First-principles data

Formula; Symmetry; Case; Method; Remark; Result; experiment
TaPt4; I4/m; -; HISS; -; calculated band gap 0.00 eV; -
Sr4Ca3Au2; C2/m; (010) surface, 8.3 Å film; r2SCAN+D4; -; density of states within about 0.2 eV of the Fermi level 0.884 states/eV per atom; -
Au2Ni3Sn2; R-3m; neutral Au interstitial, 28-atom cell, from the pure elements; DFT (r2SCAN); -; formation energy 1.17 eV; -
Ti-Ta-Mo compound Ti2TaMo6; C2/m; (100) face, 7.7 Å thick film; rev-vdW-DF2; -; work function 3.68 eV; -
Co-Pd compound Co3Pd; I4/mmm; -; DFT (PBEsol); -; "elastic constant C13 177.7 GPa; elastic constant C33 321.6 GPa; elastic constant C44 139.5 GPa; largest spin moment on one atom 1.777 μB; Poisson's ratio (Hill average) 0.305"; -
GaIn7Te3Se5; P3m1; neutral indium vacancy (site 2 of 7), 48-atom cell, μi = μi(pure element); r2SCAN+rVV10; doubtful: it includes the strain energy of another functional's geometry; formation energy 2.12 eV; -
MnCuCs2I5Cl; Fmm2; -; TM; doubtful: it includes the strain energy of another functional's geometry; energy of mixing from Cs2CuMnCl6 and Cs2CuMnI6 in the I4/mmm structure 11.42 meV/atom; -
Ca-Al-Ga compound Ca2Al3Ga5; C222; -; PET-MAD-S 1.6 (machine-learned potential); -; bulk modulus 59 GPa; -
BaSrO2; Cmmm; -; r2SCAN+D4; -; formation energy -2.79 eV/atom; -
AuAgPd2In2; Cm; -; DFT (r2SCAN); doubtful: two programs disagree under PBEsol; "lattice constant a 7.822 Å; lattice constant b 4.693 Å"; -
Zr-Bi compound Zr8Bi; I4/mmm; (001) face, 6.3 Å thick film; DFT (PBEsol); -; surface energy 1.58 J/m2; -
hafnium tantalum molybdenum silicide (Hf2TaMoSi2); Pmc21; vanadium substitutional on tantalum, on 1 of 4 sublattice sites; r2SCAN+D3(BJ); -; substitution energy 0.08 eV; -
K2NiF4-type Ca2SiO4; I4/mmm; -; DFT (r2SCAN); -; volume 10.6 Å³/atom; Ca2SiO4 (P21/c): volume 12.24 Å³/atom (diffraction)
lithium tin bromide (LiSnBr3); Cmc21; two-dimensional crystal, 2-layer slab; hybrid DFT (HSE06); -; ionization energy 6.87 eV; -
barium titanium niobium oxide (Ba2TiNbO6); Fm-3m; neutral barium vacancy, 40 atoms per supercell; MGGAC; -; density of states within about 0.4 eV of the Fermi level 0.180 states/eV per atom; -
magnesium beryllium zinc sulfide (MgBe2Zn2S5); R3m; -; SevenNet-l3i5 (machine-learned potential); -; "shear modulus (Hill average) 30.30 GPa; Young's modulus (Hill average) 80.31 GPa; elastic constant C11 121.5 GPa; elastic constant C12 54.07 GPa; elastic constant C13 46.38 GPa; elastic constant C33 154.5 GPa"; -